crystal & space group & case & method & remark & highest zone-center phonon [cm⁻¹] & experimental value \\
\hline
VPtGe & P21/m & +1.5% biaxial strain in the (100) plane & r2SCAN & without LO-TO splitting & 300 & - \\
dihafnium nitride & Pnnm & - & PBEsol & without LO-TO splitting & 567 & - \\
LaMnFePb2 & I-4m2 & - & r2SCAN & not the ground state; without LO-TO splitting & 178 & - \\
TiAgCu4 & F-43m & +1.5% shear strain between [001] and [110] & PET-OMat-S (machine-learned potential) & without LO-TO splitting & 350 & - \\
Pt3Au6ZnHg2 & Cmm2 & -2% biaxial strain in the (100) plane & r2SCAN & without LO-TO splitting & 170 & - \\
half-Heusler TiCoAs & F-43m & - & PBEsol & without LO-TO splitting & 294 & - \\
HfAuCu4 & F-43m & at 4 GPa & HSE06 & without LO-TO splitting & 342 & - \\
Sc4PSb3 & Cmmm & - & MACE-MPA-0 (machine-learned potential) & without LO-TO splitting & 255 & - \\
GdScO3 & Pnma & +3% uniaxial strain along [100] & r2SCAN & without LO-TO splitting & 649 & unstrained GdScO3 (Pnma): highest zone-centre phonon = 669 cm⁻¹ (single crystal, polarized Raman scattering at room temperature) \\
RbAuS & Cmcm & - & r2SCAN & without LO-TO splitting & 325 & - \\
YRhIn2 & Cmcm & - & PBEsol & without LO-TO splitting & 184 & - \\
ZrPt2S2Se4 & P3m1 & - & HSE06+D3(BJ) & without LO-TO splitting & 340 & - \\
PtNi5 & P-6m2 & +1.5% biaxial strain in the (0001) plane & MEAM (force field) & without LO-TO splitting & 293 & - \\
Co2NiGa & F-43m & - & HSEsol & without LO-TO splitting & 256 & - \\
NaIrF6 & R-3m & - & PBEsol & without LO-TO splitting & 654 & - \\
Nb5Mn & Cmmm & - & PBEsol & without LO-TO splitting & 257 & - \\
Mn2RuC6N6 & P-31m & - & MACE-MPA-0 (machine-learned potential) & not the ground state; without LO-TO splitting & 2115 & - \\
LaZr5Al4 & P4/mmm & - & PBEsol & without LO-TO splitting & 299 & - \\
LiCuSc2Se4 & I-42m & +1.8% shear strain between [100] and [001] & PBEsol & without LO-TO splitting & 324 & - \\
wolframite indium niobate & - & +4.5% shear strain between [100] and [010] & r2SCAN & without LO-TO splitting & 811 & unstrained InNbO4 (P2/c): highest zone-centre phonon = 817 cm⁻¹ (powder, Raman spectroscopy) \\
NbMoN & P4/nmm & +1% biaxial strain in the (001) plane & MACE-MPA-0 (machine-learned potential) & without LO-TO splitting & 463 & - \\
Cs2SeCl4Br2 & I4/mmm & -1.5% biaxial strain in the (001) plane & r2SCAN & without LO-TO splitting & 261 & - \\
Cr2AlB & P6_3/mmc & -0.8% uniaxial strain along [11-20] & PBEsol & without LO-TO splitting & 731 & - \\
La4O & Pm-3m & - & LDA & without LO-TO splitting & 288 & - \\